Calculated properties

1T-hafnium diselenide (P-3m1) (-1.5% biaxial strain in the (0001) plane) was studied in MACE-MPA-0+D3(BJ) (machine-learned potential), where its volume equals 23.3 Å³/atom.

Within GFN1-xTB (tight binding), wurtzite indium(III) phosphide is found to have a volume of 26.7 Å³/atom. Measurements on InP (F-43m) find a volume of 25.03 Å³/atom (diffraction).

Within DFT (PBE), ordered In0.75Al0.25 (I4/mmm) is found to have a volume of 24.9 Å³/atom.

AuCu3Sn4 (P2/m) was studied in vdW-DF-cx, where its volume equals 20.0 Å³/atom.

PdPtGeSi (Pm) (at 10 GPa) was studied in PET-OMat-S (machine-learned potential), where its volume equals 15.1 Å³/atom.

Within SevenNet-0 (machine-learned potential), defect chalcopyrite HgAl2S4 (at 2 GPa) is found to have a volume of 22.4 Å³/atom. Measurements on HgAl2S4 (I-4) at ambient pressure find a volume of 22.07 Å³/atom (diffraction).

BaPbSn2Se6 (P4/mmm) was studied in SevenNet-l3i5 (machine-learned potential), where its volume equals 29.2 Å³/atom.

MoCo2 (Fd-3m) (+1.5% uniaxial strain along [001]) was studied in MACE-MPA-0 (machine-learned potential), where its volume equals 12.1 Å³/atom.

Within PET-MAD-S 1.6 (machine-learned potential), HfTi5Si6 (Pmmm) (at 5 GPa) is found to have a volume of 14.4 Å³/atom.

Within DFT (PBEsol), ordered AlP0.5Sb0.5 (R3m) is found to have a volume of 24.6 Å³/atom.

titania (TiO2) (Pca21) (at 7.5 GPa) was studied in DFT-LDA, where its volume equals 8.7 Å³/atom. Measurements on TiO2 (P42/mnm) at ambient pressure find a volume of 10.40 Å³/atom (diffraction).

Within SevenNet-l3i5 (machine-learned potential), InAl2Sb2As (P3m1) is found to have a volume of 30.1 Å³/atom.